Hf2GeAs3 (space group #115), neutral Ge_As defect (8-fold site), 24-atom supercell; r²SCAN; electronic density of states near the Fermi level (within about 0.4 eV): 0.292 states/eV per atom
Mg3Pb3Cu4In4 (space group C2/m); PET-OMat-S (machine-learned potential); volume per atom: 21.9 A^3/atom
ordered Mg0.4Zn0.6Se0.8Te0.2(11-20) surface (space group #160), 8.2 Å thick layer; GGA-PBEsol; specific surface energy: 0.34 J/m2
LiZr3 (space group #139), neutral Li_Zr defect (site 2 of 2), 32-atom supercell; GGA-PBEsol; electronic density of states near the Fermi level (within about 0.4 eV): 1.034 states/eV per atom
AcOCl (space group #129); GGA-PBEsol; volume per atom: 20.8 A^3/atom; vs expt.: volume = 21.31 Å³/atom (diffraction)
LaAgSeTe(11-20) surface (space group #166), 4.7 Å thick layer; HISS; calculated E_g^dir: 2.674 eV
Zr8C3N4 (space group #12), neutral Va_C defect (site 1 of 2), 30-atom supercell; r2SCAN+SOC; electronic density of states near the Fermi level (within about 0.4 eV): 0.293 states/eV per atom
TiIr5 (space group #65); rev-vdW-DF2; electronic density of states near the Fermi level (within about 0.2 eV): 0.830 states/eV per atom
ScAg2In4 (space group #123), Ga_In defect, 1 of 16 replaced; PET-MAD-S 1.6 (machine-learned potential); substitutional energy: 0.11 eV
VW8 (space group I4/mmm), (100) surface, 4.7 Å film; r²SCAN; work function φ: 3.94 eV
HfMoN (space group P4/nmm), Zr substituting for Hf, 12.5% Zr; r²SCAN; electronic density of states near the Fermi level (within about 0.4 eV): 0.383 states/eV per atom
Sc4SiTe3 (space group P2/c), S substituting for Te (site 1 of 3), 1 in 12; TM (remark: doubtful: it includes the strain energy of another functional's geometry); substitutional energy: -1.30 eV
PdCo2Ge2 (space group P4/mbm), (101) surface, 8.8 Å film; GGA-PBEsol; work function φ: 4.64 eV
Ca2AlBiO6(010) surface (space group #14), 8.4 Å thick layer; GGA-PBEsol; ionization energy: 5.92 eV
OsTlO3(11-20) surface (space group #148), 10.9 Å thick layer; GGA-PBEsol; EA: 4.18 eV
K4InBr5(001) surface (space group #87), 9.8 Å thick layer; r2SCAN+D4; calculated E_g^dir: 3.535 eV
ScCu9Al2 (space group C2/m); HSE; electronic density of states near the Fermi level (within about 0.4 eV): 0.377 states/eV per atom
Sc7Co2S2(010) surface (space group #44), 20.3 Å thick layer; DFT-LDA; work function φ: 4.00 eV
TaW3Se6Te2 (space group #25); OFR2; electronic density of states near the Fermi level (within about 0.4 eV): 0.255 states/eV per atom
Au3Ag4Sn2 (space group #12); r²SCAN; minimum atomic pair distance r_min: 2.918 Å
Zr5InPb3 (space group #193); GGA-PBEsol; electronic density of states near the Fermi level (within about 0.4 eV): 0.685 states/eV per atom
LiCrSe2, (11-20) thin film, approx. thickness: 7 Å, orientation: {110} (parent cubic basis); r²SCAN; largest local magnetic moment (spin contribution): 3.101 μ_B
KErTe2 (space group R-3m), (11-20) surface, 4.4 Å film; LDA+U+SOC (remark: doubtful: it includes the strain energy of another functional's geometry); specific surface energy: 0.45 J/m2
CuHg2AlSe4 (space group I-4), Ga substituting for Al, 1 in 4; CAM-B3LYP; calculated widest gap in the density of states around E_F: 3.203 eV; calculated ε(lowest unoccupied) − ε(highest occupied): 3.203 eV
hexagonal GaTe (space group P63/mmc), Mn substituting for Ga, 1 in 16; r2SCAN+D3(BJ) (remark: doubtful: the moment doesn't fit the electron count, so bands are partly filled on this k-mesh); total magnetization of the cell: 4.129 μ_B; largest local magnetic moment (spin contribution): 4.188 μ_B
Hf4Cu3AgGe8 (space group #121); GAM; electronic density of states near the Fermi level (within about 0.4 eV): 0.336 states/eV per atom
HfSn2GeO8 (space group #65); optB86b-vdW (remark: doubtful: it includes the strain energy of another functional's geometry); E_f: -2.28 eV per atom
Hf2Ti2GeSi7 (space group C2), neutral Si vacancy (next to 1 Ge, 3 Hf, 4 Si and 2 Ti), 24-atom cell; GGA-PBEsol; electronic density of states near the Fermi level (within about 0.4 eV): 0.466 states/eV per atom
Zn2Si (space group Fm-3m); GGA-PBEsol; Poisson's ratio (Hill): 0.329; aggregate compressional wave velocity V_P: 4.853 km/s; transverse wave speed c_T in a polycrystalline solid: 2.448 km/s; Debye temperature from elastic constants: 321.7 K
PbCO2Cl(110) surface (space group #12), 4.1 Å thick layer; r²SCAN; ionization energy: 6.97 eV
LaZn4(100) surface (space group #63), 6.2 Å thick layer; HSE; work function φ: 3.68 eV
HfTiGaSi2 (space group #8); PBEsol+DMFT; long-time d-shell moment in the paramagnet (maximum over sites): 0.152 μ_B; max. instantaneous d moment: 1.638 μ_B; quasiparticle mass enhancement: 1.101